Computed values

compound & symmetry & system & functional & remark & result & measured \\
\hline
rhombohedral Na$_{6}$ZnGa$_{2}$ & R-3m, No. 166 & - & PET-MAD-S 1.6 (machine-learned potential) & - & formation energy from the elements -0.05 eV atom⁻¹ & - \\
HfZr3O8 & P-4m2 & +3.6% uniaxial strain along [001] & GGA-PBEsol & - & directional harmonic mean hole mass ⟨1/m$_{h}$*⟩⁻¹ 1.311 m_0 & - \\
hexagonal TiCu & P-6m2, No. 187 & -1.6% biaxial strain parallel to (0001) & EAM (force field) & doubtful: it relaxed to a cell whose proportions differ from the given one's by over 8% & frequency of the lowest Γ-point optical mode (negative values denote imaginary frequencies) 109.8 cm-1 & - \\
tetragonal SrCaVO$_{4}$ & I4mm, No. 107 & - & SevenNet-0 (machine-learned potential) & - & frequency of the lowest Γ-point optical mode (negative values denote imaginary frequencies) 80.36 cm-1 & - \\
trigonal MgZn$_{2}$O$_{3}$ & P3m1, No. 156 & +0.75% biaxial strain parallel to (0001) & rigid-ion Morse (force field) & - & frequency of the lowest Γ-point optical mode (negative values denote imaginary frequencies) 84.10 cm-1 & - \\
tetragonal In$_{2}$NiF$_{4}$ & I4/mmm, No. 139 & - & LDA+U & not the ground state & theoretical E$_{g}$ 2.22 eV & - \\
In$_{5}$GaSe$_{6}$ & - & free-standing 2D crystal & PBE0@PBE & doubtful & conduction band minimum below the vacuum level 3.85 eV & - \\
orthorhombic Sc$_{2}$Cr$_{5}$B$_{2}$C$_{2}$ & Pbam, No. 55 & - & GGA-PBE & - & formation energy from the elements -0.20 eV atom⁻¹ & - \\
orthorhombic Sn$_{2}$TiTaO$_{6}$ & Pmm2, No. 25 & +1% biaxial strain parallel to (001) & optB88-vdW & - & average volume per atom 13.3 Å^3/atom & - \\
orthorhombic In$_{2}$TeO & Ima2, No. 46 & - & r²SCAN & - & electron band mass 0.31 m_0 & - \\
trigonal InAl$_{2}$N$_{3}$ & P3m1, No. 156 & -4.5% biaxial strain parallel to (0001) & GGA-PBEsol & - & unit-cell parameter a 3.084 Å; lattice constant c 8.187 Å; theoretical density 5.192 g/cm3; mean nearest-neighbor separation 1.899 Å; smallest first-neighbour distance of indium 2.056 Å; maximum distance from In to its first-shell neighbors 2.147 Å & - \\
ScGaO3 & Pnma & -0.75% uniaxial strain along [001] & PET-MAD-S 1.6 (machine-learned potential) & - & E$_{strain}$ 0.455 meV atom⁻¹; applied uniaxial stress (σ > 0 for tension) -1.890 GPa & - \\
L12 Ni$_{3}$Si & - & - & GGA-PBEsol & - & average electron speed at the Fermi level 1.661 10⁵ m/s; directionally averaged bare plasma frequency 1.836 eV; product of resistivity and electron mean free path, averaged over directions 24.52 10⁻¹⁶ Ω m² & - \\
rhombohedral C$_{3}$Si$_{3}$N$_{8}$ & R3, No. 146 & - & PET-OMat-S+D3(BJ) (machine-learned potential) & without LO-TO splitting & maximum zone-center phonon frequency (no LO-TO splitting) 1656 cm-1 & - \\
orthorhombic SnSi$_{3}$ & Fmm2, No. 42 & - & PET-MAD-S 1.6 (machine-learned potential) & - & average volume per atom 24.8 Å^3/atom & - \\
GaB5N4P2 & Amm2 & - & GFN1-xTB (tight binding) & - & average volume per atom 12.9 Å^3/atom & - \\
YTiFe2Co2 & Imm2 & - & MACE-MPA-0 (machine-learned potential) & - & VRH shear modulus G 38.89 GPa; E$_{Hill}$ 105.7 GPa & - \\
orthorhombic YIn$_{3}$N$_{4}$ & Cmmm, No. 65 & - & DFT-LDA & doubtful: it includes the strain energy of another functional's geometry & formation energy from the elements -0.54 eV atom⁻¹ & - \\
GeSi6 & R3m & +2% biaxial strain in the (0001) plane & GFN1-xTB (tight binding) & - & electron band mass 0.37 m_0 & - \\
rhombohedral Sn$_{2}$CGe & R3m, No. 160 & +2.25% biaxial strain in (0001), no Poisson relaxation & GGA-PBE & - & near-Fermi-level density of states (DOS, window half-width ≈ 0.2 eV) 0.173 states/eV per atom & - \\
monoclinic HfSnS$_{2}$Se$_{2}$ & P2/m, No. 10 & - & PET-OMat-S+D3(BJ) (machine-learned potential) & - & frequency of the lowest Γ-point optical mode (negative values denote imaginary frequencies) 44.90 cm-1 & - \\
cubic SnSi$_{3}$C$_{4}$ & P-43m, No. 215 & -3.6% strain along [111], no Poisson relaxation & GGA-PBEsol & without LO-TO splitting & maximum zone-center phonon frequency (no LO-TO splitting) 818 cm-1 & - \\
monoclinic Ni$_{3}$Sn$_{2}$Bi$_{2}$ & Cm, No. 8 & - & GGA-PBE & - & average volume per atom 19.9 Å^3/atom & - \\
hexagonal Ti$_{4}$ZnSnN$_{2}$ & P-6m2, No. 187 & +1% biaxial strain in (0001), no Poisson relaxation & PET-OMAD-S (machine-learned potential) & - & E$_{strain}$ 2.745 meV atom⁻¹; mean in-plane stress σ$_{∥}$ (positive = tensile) 3.200 GPa & - \\
trigonal ZrS$_{2}$ & P-3m1, No. 164 & - & DFT-LDA & - & K$_{0}$ 46 GPa & bulk modulus = 32.7 GPa (powder, synchrotron XRD without pressure medium) \\
rhombohedral Zr$_{3}$NbC$_{4}$ & R-3m, No. 166 & +1% biaxial strain parallel to (0001) & revTPSS & - & theoretical E$_{g}$ 0.00 eV & - \\
orthorhombic In$_{3}$Tl$_{2}$AlSb$_{6}$ & C222, No. 21 & - & GGA-PBEsol & - & formation energy from the elements 0.01 eV atom⁻¹ & - \\
tausonite (SrTiO$_{3}$) & - & +0.75% biaxial strain parallel to (111) & PBE0 & - & theoretical E$_{g}$ 4.00 eV & unstrained SrTiO3 (Pm-3m): band gap = 3.2 eV (powder, photoelectrochemical photocurrent spectrum) \\
pyrochlore La$_{2}$Ti$_{2}$O$_{7}$ & - & - & r²SCAN & - & average volume per atom 12.9 Å^3/atom & La2Ti2O7 (P21): volume = 12.65 Å³/atom (diffraction) \\
KLaFeTaO6 & F-43m & - & PET-OMat-S (machine-learned potential) & without LO-TO splitting & maximum zone-center phonon frequency (no LO-TO splitting) 833 cm-1 & - \\
orthorhombic CuSn$_{3}$O$_{4}$ & Pmm2, No. 25 & under 4.5 GPa & PBE+D3(BJ) & - & theoretical E$_{g}$ 0.00 eV & - \\
monoclinic TaMo$_{5}$ & P2/m, No. 10 & - & PET-OMAD-S (machine-learned potential) & - & K$_{0}$ 246 GPa & - \\